At the r2SCAN meta-GGA level, Co2PtNiSi4 in Pm (-2.4% uniaxial strain along [010]) shows a lattice constant a of 5.203 Å, a lattice constant b of 3.256 Å, a lattice constant c of 5.869 Å, a density of 8.084 g/cm³, a mean distance to the nearest neighbour of 2.278 Å and a shortest distance from Ni to its first shell of neighbours of 2.327 Å.
At the DFT (PBEsol) level, ordered Mg$_{0.5}$Zn$_{0.5}$Se in R3m shows a lattice constant a of 4.084 Å, a lattice constant c of 20.14 Å, a density of 4.242 g/cm³, a mean distance to the nearest neighbour of 2.473 Å, a shortest distance from Mg to its first shell of neighbours of 2.530 Å and a longest distance from Mg to its first shell of neighbours of 2.577 Å.
According to DFT (PBEsol), dimanganese phosphide in P$\bar{6}$2m (spins ferromagnetic) has a lattice constant a of 5.997 Å, a lattice constant c of 3.215 Å, a density of 7.008 g/cm³ and a mean distance to the nearest neighbour of 2.292 Å. When Mn2P (Fe2P type, P-62m) is measured, a = 6.059, c = 3.44 Å (P-rich limit) and the density is 6.32 g/cm³.
According to PBE+D3(BJ), TiWRe$_{2}$Te$_{8}$ in Pm (at 1 GPa) has a lattice constant a of 6.304 Å, a lattice constant b of 3.436 Å, a lattice constant c of 13.16 Å, a density of 9.503 g/cm³, a mean distance to the nearest neighbour of 2.708 Å and a shortest distance from W to its first shell of neighbours of 2.687 Å.
According to DFT (PBE), MnNBr in Cmmm (at 6 GPa) has a lattice constant a of 6.204 Å, a lattice constant b of 9.442 Å, a lattice constant c of 3.023 Å, a density of 5.583 g/cm³, a mean distance to the nearest neighbour of 2.079 Å and a mean distance from the Mn site to its first shell of neighbours of 1.923 Å.
At the PBE+D3(BJ) level, germanium carbide in R$\bar{3}$m (at 3 GPa) shows a lattice constant a of 3.216 Å, a density of 4.929 g/cm³, a mean distance to the nearest neighbour of 1.857 Å, a shortest distance from Ge to its first shell of neighbours of 1.857 Å, a longest distance from Ge to its first shell of neighbours of 1.857 Å and a change in volume of -7.957 %.
At the PBE+D3(BJ) level, ordered In$_{0.75}$Ga$_{0.25}$Se in P3m1 (-3% biaxial strain in the (0001) plane) shows a lattice constant a of 3.843 Å, a lattice constant c of 16.89 Å, a density of 5.612 g/cm³, a mean distance to the nearest neighbour of 2.591 Å, a shortest distance from In to its first shell of neighbours of 2.620 Å and a longest distance from In to its first shell of neighbours of 2.782 Å.
At the rev-vdW-DF2 level, MoTaSe$_{3}$Te in P3m1 shows a lattice constant a of 3.431 Å, a lattice constant c of 13.23 Å, a density of 7.898 g/cm³ and a mean distance to the nearest neighbour of 2.609 Å.
According to r2SCAN meta-GGA, SnRh$_{2}$V in I4/mmm (+1% biaxial strain in the (001) plane) has a lattice constant a of 4.152 Å, a lattice constant c of 7.138 Å, a density of 10.13 g/cm³, a mean distance to the nearest neighbour of 2.737 Å, a shortest distance from Sn to its first shell of neighbours of 2.737 Å and a longest distance from Sn to its first shell of neighbours of 2.936 Å. Experimentally, unstrained SnRh2V (tetragonally distorted Heusler, I4/mmm) has a = 4.062, c = 7.291 Å.
At the DFT (PBE) level, ZnTlY$_{3}$P$_{4}$ in P$\bar{4}$3m (at 3 GPa) shows a lattice constant a of 6.344 Å, a density of 4.296 g/cm³, a mean distance to the nearest neighbour of 2.610 Å, a shortest distance from Zn to its first shell of neighbours of 2.494 Å, a longest distance from Zn to its first shell of neighbours of 2.494 Å and a change in volume of -6.516 %.
At the DFT (PBE) level, rhombohedral Cr2Se3 in R-3 shows a lattice constant a of 6.344 Å, a lattice constant c of 17.62 Å, a density of 5.531 g/cm³, a mean distance to the nearest neighbour of 2.523 Å, a shortest distance from Cr to its first shell of neighbours of 2.518 Å and a longest distance from Cr to its first shell of neighbours of 2.571 Å. As measured, Cr2Se3 (R-3) has a = 6.25, c = 17.28 Å (diffraction). As measured, Cr2Se3 (M (monoclinic, I2/m), C2/m) has a density of 5.84 g/cm³ (X-ray density).
At the DFT (PBEsol) level, Ga3NPAs in Cm (+1% biaxial strain in the (001) plane) shows a lattice constant a of 12.35 Å, a lattice constant b of 3.711 Å, a lattice constant c of 10.23 Å, a density of 5.147 g/cm³, a mean distance to the nearest neighbour of 2.120 Å and a shortest distance from P to its first shell of neighbours of 2.333 Å.
At the r2SCAN meta-GGA level, Bi$_{4}$O$_{4}$TeSe in Cmmm shows a lattice constant a of 5.582 Å, a lattice constant b of 12.57 Å, a lattice constant c of 5.582 Å, a density of 9.386 g/cm³ and a mean distance to the nearest neighbour of 2.540 Å.
According to DFT-LDA, Fe$_{3}$LaBa$_{2}$O$_{9}$ in P$\bar{3}$m1 has a lattice constant a of 5.425 Å, a lattice constant c of 6.612 Å, a density of 7.144 g/cm³, a mean distance to the nearest neighbour of 2.067 Å, a shortest distance from O to its first shell of neighbours of 1.908 Å and a longest distance from O to its first shell of neighbours of 1.925 Å.
At the rVV10 level, hexagonal GST-147 shows a lattice constant a of 4.378 Å, a lattice constant c of 23.94 Å, a density of 6.072 g/cm³, a mean distance to the nearest neighbour of 3.073 Å, a shortest distance from Ge to its first shell of neighbours of 3.056 Å and a longest distance from Ge to its first shell of neighbours of 3.056 Å. Experiment gives it a = 4.21, c = 23.65 Å (hexagonal) and a density of 6.503 g/cm³ (trigonal, calculated from lattice parameters).
At the DFT (PBE) level, FeNiN in P4/mmm (+1.5% biaxial strain in the (001) plane) shows a lattice constant a of 2.847 Å, a lattice constant c of 3.697 Å, a density of 7.121 g/cm³, a mean distance to the nearest neighbour of 1.904 Å, a shortest distance from Ni to its first shell of neighbours of 1.849 Å and a longest distance from Ni to its first shell of neighbours of 1.849 Å. In experiments on unstrained FeNiN (filled-up AuCu I type (tP3), P4/mmm), a = 2.83, c = 3.713 Å.
According to rVV10, GeSi$_{2}$C$_{2}$ in R3m has a lattice constant a of 3.089 Å, a lattice constant c of 49.62 Å, a density of 3.713 g/cm³ and a mean distance to the nearest neighbour of 1.913 Å.
At the DFT (PBEsol) level, δ-Ni$_{2}$Al$_{3}$ in P$\bar{3}$m1 shows a lattice constant a of 3.998 Å, a lattice constant c of 4.874 Å, a density of 4.880 g/cm³ and a mean distance to the nearest neighbour of 2.420 Å. In the lab, it shows a = 4.028, c = 4.891 Å (hexagonal) and a density of 4.9 g/cm³.
According to r2SCAN meta-GGA, gamma-TaNO has a lattice constant a of 13.09 Å, a lattice constant b of 3.864 Å, a lattice constant c of 6.731 Å, a density of 8.639 g/cm³, a mean distance to the nearest neighbour of 1.947 Å and a β of the conventional cell of 107.7 °. As measured, it has a = 12.931, b = 3.874, c = 6.698 Å (powder X-ray diffraction, on the paper's own axes).
According to r2SCAN meta-GGA, Zr$_{2}$SnPb$_{3}$O$_{9}$ in Cmmm (at 12 GPa) has a lattice constant a of 5.728 Å, a lattice constant b of 17.21 Å, a lattice constant c of 4.051 Å, a density of 8.873 g/cm³ and a mean distance to the nearest neighbour of 2.153 Å.
According to DFT (PBEsol), NbLaBa$_{2}$O$_{6}$ in C2/m (-1.2% biaxial strain in the (001) plane) has a lattice constant a of 10.31 Å, a lattice constant b of 5.967 Å, a lattice constant c of 6.154 Å, a density of 6.399 g/cm³, a mean distance to the nearest neighbour of 2.169 Å and a shortest distance from Ba to its first shell of neighbours of 2.677 Å.
At the DFT (PBEsol) level, Ni$_{3}$PdGe$_{2}$Si$_{2}$ in Pm (-1% biaxial strain in the (001) plane) shows a lattice constant a of 5.299 Å, a lattice constant b of 3.368 Å, a lattice constant c of 5.859 Å, a density of 7.685 g/cm³, a mean distance to the nearest neighbour of 2.324 Å and a shortest distance from Si to its first shell of neighbours of 2.228 Å.
According to DFT (PBEsol), Cu$_{4}$Ni in R$\bar{3}$m has a lattice constant a of 2.496 Å, a lattice constant c of 30.72 Å, a density of 9.408 g/cm³, a mean distance to the nearest neighbour of 2.485 Å, a shortest distance from Ni to its first shell of neighbours of 2.478 Å and a longest distance from Ni to its first shell of neighbours of 2.496 Å.
At the PBE+U level, ScV2F11 in I4/mcm shows a lattice constant a of 8.490 Å and a lattice constant c of 9.955 Å.